First-principles data

Neutral V<sub>Se</sub> (site 4 of 5) in SnGe<sub>7</sub>Se<sub>7</sub>Te (space group Pmm2, #25) (periodic cell with 32 atoms) was studied in hybrid DFT (HSE06), where its calculated max. energy gap near E<sub>F</sub> equals 0.458 eV and its calculated HOMO-LUMO gap equals 0.000 eV.

Pb substituting for In (site 6 of 6) in In6Te2Se3S (space group P3m1) (1 in 18) was studied in HSE06+D3(BJ) (remark: doubtful: the k-mesh, or the interpolation on it, may be too coarse), where its calculated max. energy gap near E<sub>F</sub> equals 0.591 eV, its total magnetic moment per cell equals 1 μ_B and its maximum spin magnetic moment on a single atom equals 0.180 μ_B.

A neutral Zn-on-Mg antisite (site 1 of 2) in MgZnSiO4 (space group C2/m) (28-atom cell) was studied in DFT (r2SCAN), where its calculated max. energy gap near E<sub>F</sub> equals 3.752 eV and its calculated HOMO-LUMO gap equals 3.752 eV.

Au<sub>Cd</sub> in CdZn<sub>3</sub>S<sub>2</sub>Se<sub>2</sub> (space group Cm, #8) (1 out of 4) was studied in DFT-PBEsol, where its calculated max. energy gap near E<sub>F</sub> equals 1.001 eV and its calculated HOMO-LUMO gap equals 0.000 eV.

Measurements on undoped ZnSnO3 (R-3) find an optical gap of 3.7 eV (at an unstated temperature, by optical absorption). Within hybrid DFT (HSE06), C<sub>Zn</sub> in ilmenite ZnSnO<sub>3</sub> (1 out of 8) is found to have a calculated max. energy gap near E<sub>F</sub> of 1.760 eV and a calculated HOMO-LUMO gap of 1.545 eV.

Within DFT-PBEsol, Al substituting for Zn (next to 3 S and 1 Te) in Cd2Zn2S3Te (space group Pm) (1 in 8) is found to have a calculated max. energy gap near E<sub>F</sub> of 0.635 eV and a calculated HOMO-LUMO gap of 0.000 eV.

Within hybrid DFT (HSE06), a neutral Ba-on-Pb antisite in BaPbCl4 (space group P4/mmm) (24-atom cell) is found to have a calculated max. energy gap near E<sub>F</sub> of 4.769 eV and a calculated HOMO-LUMO gap of 4.769 eV.

As measured, undoped PbS (phase not stated) has a band gap of 0.41 eV (direct, bulk). In<sub>Pb</sub> in PbS (space group P6<sub>3</sub>/mmc, #194) (1 out of 18) was studied in DFT (r2SCAN), where its calculated max. energy gap near E<sub>F</sub> equals 0.405 eV and its calculated HOMO-LUMO gap equals 0.000 eV.

C<sub>O</sub> (site 3 of 3) in CaV<sub>2</sub>O<sub>6</sub> (space group C2/m, #12) (1 out of 18) was studied in DFT (r2SCAN), where its calculated max. energy gap near E<sub>F</sub> equals 1.344 eV and its calculated HOMO-LUMO gap equals 1.344 eV.

When YCuO2 (phase not stated) is measured, the optical gap is 3.5 eV. 2H-YCuO2 (space group P63/mmc) was studied in sX-LDA, where its calculated max. energy gap near E<sub>F</sub> equals 4.067 eV and its calculated HOMO-LUMO gap equals 4.067 eV.

As measured, undoped Cu2HgGeS4 (high-temperature orthorhombic, Pmn21) has a band gap of 1.6 eV. P<sub>Ge</sub> in stannite Cu<sub>2</sub>HgGeS<sub>4</sub> (1 out of 4) was studied in hybrid DFT (HSE06), where its calculated max. energy gap near E<sub>F</sub> equals 1.023 eV and its calculated HOMO-LUMO gap equals 0.000 eV.

Within hybrid DFT (HSE06), neutral H<sub>i</sub> in hexagonal LaH<sub>3</sub>O<sub>3</sub> (periodic cell with 28 atoms) is found to have a calculated max. energy gap near E<sub>F</sub> of 3.983 eV, a calculated HOMO-LUMO gap of 0.858 eV, a total magnetic moment per cell of 1 μ_B and a maximum spin magnetic moment on a single atom of 0.028 μ_B.

Ge4SSeTe2 (space group R3m) was studied in DFT (r2SCAN), where its calculated max. energy gap near E<sub>F</sub> equals 0.417 eV and its calculated HOMO-LUMO gap equals 0.417 eV.

Cs2VF6 (space group Fm-3m) was studied in BEEF-vdW, where its calculated max. energy gap near E<sub>F</sub> equals 3.680 eV and its calculated HOMO-LUMO gap equals 0.000 eV.

Within hybrid DFT (HSE06), neutral V<sub>Y</sub> in YGaSe<sub>2</sub> (space group R-3m, #166) (periodic cell with 28 atoms) (remark: doubtful: the k-mesh, or the interpolation on it, may be too coarse) is found to have a calculated max. energy gap near E<sub>F</sub> of 1.012 eV.

Cl substituting for Te (site 2 of 4) in Hg2ZnSTe2 (space group Cm) (1 in 12) was studied in hybrid DFT (HSE06), where its calculated max. energy gap near E<sub>F</sub> equals 0.244 eV and its calculated HOMO-LUMO gap equals 0.000 eV.